r2SCAN predicts that RhUC2 (space group Pmmn, #59) (NM calculation) has a crystal density of 12.27 g/cc, a cohesive energy (E_coh) of 6.65 eV per atom and a total DOS at the Fermi energy of 0.962 per eV per atom.

r2SCAN gives HfBeN2 (space group P21/c, #14) a crystal density of 9.11 g/cc, a decomposition energy (negative if stable) of 104 meV/atom and a cohesive energy (E_coh) of 6.43 eV per atom.

r2SCAN gives NbMg2 (space group P4/nmm, #129) a cell volume per atom of 21 Å³/atom.

r²SCAN+U+rVV10 predicts that CrGeF7 (space group Imma, #74) has a magnetization M of 0.0 μB per atom.

HSE06 predicts that NiCs2Sb2 (space group Cmcm, #63) has a calculated min. direct gap of 1.52 eV.

r2SCAN predicts that ilmenite SnMgO3 has a cell volume per atom of 11 Å³/atom.

r2SCAN predicts that MnPO4·H2O (space group C2/c, #15) has a crystal density of 3.13 g/cc, a decomposition energy (negative if stable) of -35 meV/atom and a cohesive energy (E_coh) of 4.75 eV per atom.

r2SCAN gives WNiIr2 (space group Pmma) a magnetization M of 0.0 μB per atom.

r²SCAN+rVV10 predicts that V2CdO5 (space group Pmmn, #59) has a magnetization M of 0.0 μB per atom.

r²SCAN+U gives FeScO3 (space group P63cm) a magnetisation with non-collinear order allowed of 0.00 T and a net magnetic moment per magnetic atom with unconstrained spin directions of 0.00 μ_B.

r2SCAN predicts that Cu3Mn3As2P (space group P-62m, #189) has a formation energy per atom of -0.3 eV per atom.

PBE+U predicts that MnV2O6 (space group C2/m) (remark: the magnetic order is undecided) has a maximum local magnetic moment of 4.17 μ_B, a spontaneous magnetization of 0.46 T and a min(E_non-FM) − EFM of 0.0 meV per magnetic atom.

r2SCAN gives In5IrLa (space group P4/mmm, #123) (NM calculation) an incompressibility of 77 GPa.

PBE predicts that H3B7O9 (space group C2, #5) has a crystal density of 0.74 g/cc and a cohesive energy (E_coh) of 5.99 eV per atom.

PBE gives Al2MnTc (space group Fm-3m, #225) a calculated bandgap of 0.0 eV.

PBE gives Nb5S8 (space group R3m, #160) a magnetization M of 0.1 μB per atom.

PBE gives Mn2NaBr6 (space group C2/m, #12) a cell volume per atom of 29 Å³/atom.

r²SCAN+rVV10 predicts that GaLuI (space group P-3m1, #164) has a formation energy per atom of -1.1 eV per atom.

r2SCAN gives CrScCdO4 (space group P-4m2, #115) a cell volume per atom of 12 Å³/atom.

r²SCAN+rVV10 predicts that TlWSe2Br (space group Pca21) has a crystal density of 8.28 g/cc, a decomposition energy (negative if stable) of 36 meV/atom and a cohesive energy (E_coh) of 4.24 eV per atom.

r2SCAN gives Pr5Si3O12N (space group Pm) a cell volume per atom of 14 Å³/atom.

r2SCAN gives Re2Hf2SiH5 (space group P4/nmm, #129) a magnetization M of 0.0 μB per atom.

In experiments on W2K3Cl9 (P63/m), the formation enthalpy is -2355 kJ/mol (298 K, combustion and solution calorimetry). r2SCAN predicts that W2K3Cl9 (space group R3m, #160) has a formation energy per atom of -1.6 eV per atom.

Experimentally, HgTe (F-43m) has a volume of 33.50 Å³/atom (diffraction). r²SCAN+D4 gives HgTe (space group Pnma, #62) a cell volume per atom of 33 Å³/atom.

PBE predicts that CaSm3H6 (space group R-3m) has a formation energy per atom of -0.6 eV per atom.

r2SCAN gives PaLaOF5 (space group Amm2, #38) a maximum local magnetic moment of 0.81 μ_B, a spontaneous magnetization of 0.11 T and a min(E_non-FM) − EFM of 5 meV per magnetic atom.

r2SCAN predicts that GdAg6Zn (space group Fm-3m) has a magnetization M of 0.0 μB per atom.

HSE06 gives PbSb2O6 (space group P-31m, #162) a calculated min. direct gap of 3.75 eV.

HSE06 gives GeH3Br (space group Cmc21, #36) a calculated min. direct gap of 5.42 eV.

the learned potential PET-MAD, at its own relaxed structure and not DFT's gives Sn (space group P-3m1, #164) a relaxed volume (MLIP only) of 35.46 Å³/atom, a formation energy E_f from a purely MLIP-based relaxation of 0.093 eV per atom and a ΔE_hull from MLFF-only structural relaxation of 93 meV/atom.

r²SCAN+U gives TaCoO4 (space group I41md, #109) (NM calculation) a cell volume per atom of 10 Å³/atom.

PBE predicts that GeB2O5 (space group C2221, #20) has a calculated bandgap of 4.8 eV.